Computed values

Al2PAs in R3m, neutral P vacancy (site 2 of 2), 32-atom cell, from the pure elements; PBE; formation energy E_f 3.97 eV
monoclinic KO3Cl, (010) face, slab thickness = 11.2 Å; SevenNet-l3i5 (machine-learned potential); surface formation energy 0.18 J m-2
rock-salt MgS in Fm-3m, (001) surface, 12.9 Å film; HSE06@PBE; ionization potential 6.16 eV
ScInSi2O7 in C2; HSEsol; calculated electronic band gap 5.54 eV
InI in Cmcm; PBEsol; V/N 34.4 Å^3/atom; vs experimental value: volume 37.35 Å³/atom (diffraction)
Sc2AlN3 in I4/mmm, neutral Al-on-Sc antisite (Al_{Sc}), pure-element reservoirs, 30-atom supercell; PBE; formation energy E_f 1.62 eV
Li4Mg2PbSn in R-3m; PBEsol; D(E) averaged from about 0.4 eV below to about 0.4 eV above E_F 0.226 states/eV per atom
Au3Cd2 in C2/m, (001) face, slab thickness = 9.5 Å; SevenNet-0 (machine-learned potential); surface formation energy 0.55 J m-2
WMoO4Br4 in Pm; rev-vdW-DF2; average interlayer distance d 8.469 Å
Ga8Te3Se4S in P3m1, substitutional Zn impurity at the Ga site (Zn_{Ga}) (site 3 of 8), substitution level 1/24; PBE+D3(BJ); lattice parameter along the a axis 3.884 Å; unit-cell edge length c 31.69 Å; avg. dopant–NN distance (4 neighbors) 2.436 Å; ΔV_atom/V_atom -1.121 %
γ-TiCu in P4/nmm, (110) surface, 4.4 Å film; LDA; electron work function 4.43 eV
TaNO in C2/m, (110) face, slab thickness = 11.1 Å; LDA (remark: doubtful: it includes the strain energy of another functional's geometry); surface formation energy 1.19 J m-2
NiSi2 in Fm-3m, (111) surface, 6.2 Å film; PET-MAD-S 1.6 (machine-learned potential); surface formation energy 1.31 J m-2
cubic Laves phase CaIr2, substitutional Pt impurity at the Ir site (Pt_{Ir}), substitution level 1/16; revPBE; D(E) averaged from about 0.4 eV below to about 0.4 eV above E_F 0.837 states/eV per atom
TiTaMo6 in P4/mmm; WC; D(E) averaged from about 0.4 eV below to about 0.4 eV above E_F 0.640 states/eV per atom
Sb3Ga3Se6Te2S, isolated sheet; PBEsol (remark: doubtful: the gap is so narrow that the bands may be inverted); electron effective mass 0.29 m_0
SnPbS2 in P4/mmm; PBE0 (remark: doubtful: it includes the strain energy of another functional's geometry); ΔH_mix relative to PbS (Fm-3m) and SnS (Fm-3m) 18.55 meV atom⁻¹
TiSnS4 in C2/m, isolated sheet, 2-layer; LDA; electron work function 6.53 eV
SbAsO4 in P21/m, isolated sheet, thickness 1 layer; r2SCAN+D3(BJ); cleaving energy 0.46 J m-2
In2GaAlN4 in P3m1, (11-20) face, slab thickness = 5.1 Å; LDA (remark: doubtful: it includes the strain energy of another functional's geometry); surface formation energy 1.70 J m-2
Nb3VC2 in P3m1; PBE; V/N 13.4 Å^3/atom
HfTi3N2 in Amm2, substitutional As impurity at the N site (As_{N}) (next to 1 Hf and 5 Ti), substitution level 1/8; r2SCAN; substitutional energy 4.03 eV
HfZrTi2S8 in P2/m, substitutional Sb impurity at the Ti site (Sb_{Ti}) (site 1 of 2), substitution level 1/4; PBE (remark: doubtful); net μ_spin per cell 0.094 μB; maximum site-projected spin moment 0.024 μB
Si2P2S in Cmc21, (010) face, slab thickness = 12.5 Å; HSE06; ionization potential 6.02 eV